Simulation summary

Ca2N3PSnTi (space group Pm, monoclinic) | DFT (PBEsol) | volume per atom: 15 A^3/atom
BaCF (space group C2/m) | r2SCAN meta-GGA | volume per atom: 21 A^3/atom
As3GaIn5Sb3 (space group Pmm2, orthorhombic) | PET-OMat-S (machine-learned potential) | volume per atom: 32 A^3/atom
chlorothiazide form I (C7H6ClN3O4S2), +1.5% (001) biaxial strain | r2SCAN+D3(BJ) | volume per atom: 11 A^3/atom; vs experiment: unstrained C7H6ClN3O4S2 (P1): volume = 11.34 Å³/atom (130 K, diffraction)
CoCuIn (space group I4mm, tetragonal), at 12 GPa | optB88-vdW | volume per atom: 13 A^3/atom
zinc silicon diarsenide (ZnSiAs2) (space group Pna21, orthorhombic) | HSE06 hybrid DFT | volume per atom: 22 A^3/atom
C6H10S6 (space group C2, monoclinic), at 6 GPa | HSE06+D3(BJ) | volume per atom: 10 A^3/atom
S4Sn3TaTe4 (space group Pm, monoclinic) | rev-vdW-DF2 | volume per atom: 30 A^3/atom
Al2As4Ca2Sr (space group C2/m, monoclinic) | DFT (PBEsol) | volume per atom: 24 A^3/atom
Cu4EuP3 (space group P4/mmm, tetragonal) | r2SCAN meta-GGA | volume per atom: 15 A^3/atom; vs experiment: volume = 15.31 Å³/atom (293 K, diffraction)
HfWN2 (space group P-6) | MACE-MPA-0 (machine-learned potential) | volume per atom: 11 A^3/atom
CdHgZnSe3 (space group P3m1) | MACE-MPA-0 (machine-learned potential) | volume per atom: 28 A^3/atom